PBE0@PBE run on W2S3Se, sheet, +1.5% uniaxial strain along a shortest lattice vector, other dimensions held finished: theoretical lowest direct bandgap = 3.006 eV
PBE run on B6P (R-3m) finished: electron band mass = 0.38 mₑ
r²SCAN+rVV10 run on AlAs3In2 (P3m1, trigonal) finished: volume per atom = 26 Å3/atom
PET-OMat-S (machine-learned potential) run on dhcp Cu (remark: without LO-TO splitting) finished: highest optical phonon frequency at Γ = 246 cm⁻¹
PBEsol run on C2PbSi (P3m1, trigonal), same cell size and shape as SnSiC2 finished: hole eff. mass (directional harmonic avg.) = 0.425 mₑ
PBE run on hexagonal MoSi2 finished: G_VRH = 149.5 GPa, Hill-averaged Young's modulus = 361.4 GPa, elastic stiffness coefficient c11 = 405.4 GPa, elastic stiffness coefficient c12 = 73.28 GPa, elastic stiffness coefficient c13 = 123.2 GPa, elastic stiffness coefficient c33 = 415.0 GPa; vs experiment: MoSi2 (I4/mmm): Young's modulus 407 GPa (ceramic, 5% porosity); MoSi2 (tetragonal, I4/mmm): shear modulus 164.8 GPa (about 95% dense, 5.991 g/cc)
PBEsol run on GeNi (Pnma, orthorhombic), same cell size and shape as RhGe finished: average nearest-neighbor distance = 2.418 Å, mean distance d_avg of the 6 nearest atoms from the Ni site = 2.502 Å
LAK run on O4SiSn (P-421m, tetragonal) finished: theoretical energy gap = 3.1 eV
r²SCAN run on wurtzite SiGe (P63mc), +2.4% uniaxial strain along [11-20] finished: lowest zone-center optical phonon frequency (negative if imaginary) = 75.01 cm⁻¹
r²SCAN run on CdMnTe2 (Cmmm) finished: net spin moment = 0.0 μ_B/atom
PBEsol run on Ge4Ni2PdPt (Pm, monoclinic), under uniaxial strain of -2.25% in the [010] direction, other dimensions fixed finished: density of states N(E) averaged over approximately EF ± 0.2 eV = 0.362 states/eV per atom, ΔE vs. the undeformed cell = 5.129 meV atom⁻¹, axial stress under uniaxial loading (tensile positive) = -4.864 GPa
rev-vdW-DF2 run on Ag (R-3m, rhombohedral) finished: volume per atom = 18 Å3/atom; vs experiment: Ag (Fm-3m): volume 17.06 Å³/atom (diffraction)
PBE+D3(BJ) run on γ-InSe (R3m) finished: volume per atom = 29 Å3/atom
PBEsol run on Hf2ZrAl (Pmm2), -1.6% biaxial strain in the (010) plane finished: theoretical energy gap = 0.0 eV
PBE run on ClTl (Cmcm, orthorhombic), biaxially strained by -0.5% in the (100) plane finished: hole eff. mass (directional harmonic avg.) = 0.452 mₑ; vs experiment: unstrained ClTl (CsCl structure, Pm-3m): hole mass 0.98 m_e (along perpendicular, polaron mass, X point)
r²SCAN run on HfO8Ti2Zr (Cmm2, orthorhombic), under uniaxial strain of +1% in the [100] direction, other dimensions fixed (remark: without LO-TO splitting) finished: highest optical phonon frequency at Γ = 791 cm⁻¹